GGA-PBE gives Mg2PBr (P3m1, No. 156) a theoretical lowest direct bandgap of 1.829 eV.
LAK predicts that delta-TiH2 has a theoretical band gap of 0.0 eV. Experiment gives it a band gap of 0 eV (metallic, no gap).
PET-OMat-S (machine-learned potential) predicts that TiMoRu2 (P4/mmm, No. 123) has an atomic volume of 15 A^3/atom.
GFN1-xTB (tight binding) gives CuAu-type InGaP2 an atomic volume of 24 A^3/atom.
PET-OMat-S (machine-learned potential) gives FePtNi2 (Pmma, No. 51) an atomic volume of 12 A^3/atom.
GGA-PBE gives LiVO2 (I41/amd, No. 141) an electronic density of states near the Fermi level (within about 0.4 eV) of 0.508 states/eV per atom and a max. atomic spin moment ms of 1.520 μ_B.
MACE-MPA-0 (machine-learned potential) gives CSi11 (P3m1) a B0 of 88 GPa.
r²SCAN gives cubic HfO2 (Fm-3m) (at 3 GPa) an average electron effective mass of 0.85 m0.
GGA-PBE predicts that an atomically thin sheet of V2O5 (under an in-plane biaxial strain of -0.75%) has a strain energy Es of 0.966 meV atom⁻¹ and an average in-plane stress (tensile positive) of -1.143 N/m.
GGA-PBE predicts that TaAl (Cmmm, No. 65) has a polycrystalline transverse sound velocity of 2.501 km/s and a Debye temperature from elastic constants of 325.4 K.
GGA-PBEsol predicts that Zn2SSe (Cm, No. 8) (shear strain of +3.6% between the [001] and [010] directions) has a hole conductivity effective mass (directional harmonic mean) of 0.353 m0, a strain energy Es of 2.496 meV atom⁻¹ and a shearing stress (τ) of 1.069 GPa.
PET-MAD-S 1.6 (machine-learned potential) gives Ti2SiGe (C2/m, No. 12) (under biaxial strain of +2.4% in the (001) plane) (remark: without LO-TO splitting) a top zone-centre optical mode of 363 1/cm.